First-principles data

When ZnSiSe3 in Cm (at 0.5 GPa) is calculated with optB88-vdW (remark: doubtful), the electron band mass is 1.03 m₀.
When WAs2O7 in P21/c is calculated with r2SCAN meta-GGA, the harmonic mean of the directional hole effective masses is 1.918 m₀.
We ran GGA-PBE on HAuO2 in Pmn21 (remark: doubtful: the cell's symmetry or starting geometry may have kept it from a lower structure) and found that its D(E) averaged from about 0.2 eV below to about 0.2 eV above EF is 0.407 states/eV per atom.
When a free-standing 2D crystal of Ta₂PdS₃Se₃ (+2.4% in-plane uniaxial strain perpendicular to the shortest lattice vector) is calculated with GGA-PBE, the in-plane transverse strain is -0.346 %.
We ran PBE+D3(BJ) on hafnium platinum sulfide (HfPtS₄) in P2/m (+1.5% (100) biaxial strain) and found that its maximum distance from Pt to its first-shell neighbors is 2.445 Å and its relative change in the (100) interplanar spacing is -1.338 %.
Experimentally, MgSiO3 (Pbca) has an electronic permittivity of 2.76 (along a, 60 K, polarised infrared reflectance). Experimentally, MgSiO3 (clinoenstatite, P21/c) has a refractive index of 1.66 (at 589 nm). When MgSiO₃ in Imm2 (Imm2 before geometry optimization) is calculated with GGA-PBEsol, the lowest ω_opt(Γ) (< 0 if imaginary) is 175.3 1/cm, the average high-frequency dielectric constant is 3.343 and the isotropically averaged refractive index n(λ → ∞) is 1.828.
When AlIn₂P₂As in I4̄m2 is calculated with GGA-PBEsol (remark: without LO-TO splitting), the maximum zone-center phonon frequency (no LO-TO splitting) is 395 1/cm.
When Zn3PSb in Pmm2 is calculated with GGA-PBE, the ΔEf is 0.1 eV atom⁻¹.